First-principles data

HSE06 gives AgRh$_{7}$ (space group Fm$\bar{3}$m) a N(E) within ~0.2 eV of E$_{F}$ of 0.892 states/eV per atom.

WC predicts that ordered AlP$_{0.25}$As$_{0.75}$ (space group Amm2) has a bulk modulus of 76 GPa.

r2SCAN+D3(BJ) predicts that C$_{4}$H$_{8}$N$_{10}$O$_{8}$ (space group P$\bar{1}$) (at 2 GPa) has a unit-cell edge length a of 5.653 Å, a b of 7.075 Å, a lattice parameter c of 7.769 Å, a density of 2.059 g/cm³, a mean NN distance of 1.196 Å and a smallest first-neighbour distance of carbon of 1.311 Å. When C4H8N10O8 (P-1) is measured, a = 5.769, b = 7.321, c = 8.406 Å (single crystal, 296 K, single-crystal X-ray diffraction, on the paper's own axes).

PBEsol predicts that ordered Ga$_{0.5}$In$_{1.5}$NSb (space group Pm) (-1.2% uniaxial strain along [001]) has a volume of 20.6 Å^3/atom.

PBEsol gives Zn$_{10}$AuNi (space group Imm2) a volume of 13.6 Å^3/atom.

HSE06 gives AlGa$_{4}$N$_{2}$As$_{3}$ (space group Imm2) a calculated direct band gap of 1.058 eV.

PBEsol predicts that Mn$_{3}$VSe$_{6}$ (space group R$\bar{3}$) (-0.8% biaxial strain in the (0001) plane) has a volume of 17.6 Å^3/atom.

optB86b-vdW gives AgNi$_{4}$Ir (space group P3m1) a magnetization M of 0.46 μB/atom.

LAK predicts that MnAg$_{2}$SeO$_{6}$ (space group R3) (remark: doubtful: it includes the strain energy of another functional's geometry) has a ΔH$_{f}$ of -1.01 eV/atom.

HISS+SOC predicts that SnSe (space group P2$_{1}$/m) (-3% uniaxial strain along [100], other dimensions held) has an electron effective mass of 0.21 m₀.

TM gives CuS (space group P63mc) a volume of 16.9 Å^3/atom. When CuS (P63/mmc) is measured, the volume is 16.96 Å³/atom (295 K, diffraction).

PBEsol predicts that InAuGeSe$_{4}$ (space group I$\bar{4}$) (on the lattice of AgInGeSe4) has a reciprocal of the direction-averaged inverse hole effective mass of 0.133 m₀.

r2SCAN gives ordered CdS$_{0.5}$Se$_{0.5}$ (space group Pmmn) a calculated energy gap of 0.23 eV.

PBEsol predicts that FeZn5Cd (space group Ama2) has a N(E) within ~0.4 eV of E$_{F}$ of 0.499 states/eV per atom, a spin polarization near E$_{F}$ of -26.93 % and a maximum local spin moment of 1.284 μ_B.

PBEsol gives WAs (space group P4/nmm) a volume of 15.5 Å^3/atom.

r2SCAN predicts that Nb$_{5}$TaC$_{6}$ (space group R32) (-1.5% biaxial strain in the (0001) plane) has a strain perpendicular to the (0001) plane of 0.560 %.

r2SCAN predicts that IrCoPbO6 (space group P312) has a volume of 12.0 Å^3/atom.

HSE06 predicts that SnInNiPd (space group P4mm) (-3.6% uniaxial strain along [001], other dimensions held) has a N(E) within ~0.2 eV of E$_{F}$ of 0.250 states/eV per atom and a Fermi velocity averaged over the Fermi surface of 9.486 10⁵ m/s.

HSE06 gives Au$_{2}$Ba$_{2}$Te$_{2}$Se (space group C2/m) (on the lattice of Ba2Ag2Te2Se) a calculated direct band gap of 1.393 eV.

LDA predicts that HgPbCs$_{2}$Cl$_{6}$ (space group Fm$\bar{3}$m) (remark: doubtful: it includes the strain energy of another functional's geometry) has a ΔH$_{f}$ of -1.50 eV/atom.

PET-MAD-S 1.6 (machine-learned potential) gives SnIn2Se4 (space group R3m) (R3m order with 10% unlike pairs) (remark: doubtful: it includes the strain energy of another functional's geometry) a ΔH$_{f}$ of -0.57 eV/atom.

PBEsol gives Fe$_{3}$Pt$_{2}$Mn$_{3}$ (space group R$\bar{3}$m) (at 1.5 GPa) (remark: not the ground state) a volume of 12.5 Å^3/atom.

HSE06 predicts that ordered AgAlS$_{0.5}$Te$_{1.5}$ (space group Pc) (P1 order with 42% unlike pairs) has a ΔH$_{f}$ of -0.57 eV/atom.

OFR2 predicts that CoIrRe$_{6}$ (space group P4/mmm) (remark: doubtful: it includes the strain energy of another functional's geometry) has a ΔH$_{f}$ of -0.03 eV/atom.

r2SCAN+D3(BJ) gives C$_{13}$H$_{12}$Cl$_{2}$N$_{2}$OZn (space group P$\bar{1}$) (at 2 GPa) (remark: doubtful) a reciprocal of the direction-averaged inverse hole effective mass of 4.206 m₀.

HSE06+BSE predicts that Kr (space group P63/mmc) has a lowest direct exciton binding energy of 2.043 eV, a lowest dipole-allowed exciton energy of 6.606 eV and a BSE refractive index at 589 nm of 1.475. Measurements on Kr (solid, Fm-3m) find an exciton binding energy of 1.5 eV (single crystal, n=1 Frenkel exciton) and a refractive index of 1.367 (at 589 nm, 67 K).

PBEsol gives Lu5CSe4 (space group I4) (on the lattice of La5CSe4) a N(E) within ~0.2 eV of E$_{F}$ of 0.621 states/eV per atom, a C11 of 18.04 GPa, a C12 of 2.22 GPa, a C13 of 4.78 GPa, a C33 of 0.71 GPa and a C44 of 20.80 GPa.

HSE06 predicts that InBi (space group P4/mmm) (at 1 GPa) (remark: doubtful) has a Fermi velocity averaged over the Fermi surface of 10.08 10⁵ m/s.

SevenNet-0 (machine-learned potential) gives InBiSe$_{2}$ (space group R$\bar{3}$m) a shear modulus (VRH average) of 11.66 GPa, an E$_{Hill}$ of 30.59 GPa, a C11 of 51.06 GPa, a C12 of 20.10 GPa, a C13 of 20.20 GPa and a C33 of 30.09 GPa.

r2SCAN predicts that Be$_{2}$CaNa$_{2}$F$_{8}$ (space group R$\bar{3}$m) has an electron effective mass of 0.62 m₀.

PBEsol gives AgBC$_{4}$P$_{4}$ (space group P$\bar{4}$3m) a C11 of 33.15 GPa, a C12 of 33.72 GPa, a C44 of 0.75 GPa and a median optical transition energy of 4.287 eV.

mBEEF predicts that GdH$_{3}$ (space group P6$_{3}$/mmc) (+2% biaxial strain in the (0001) plane, other dimensions held) has a magnetization M of 1.75 μB/atom.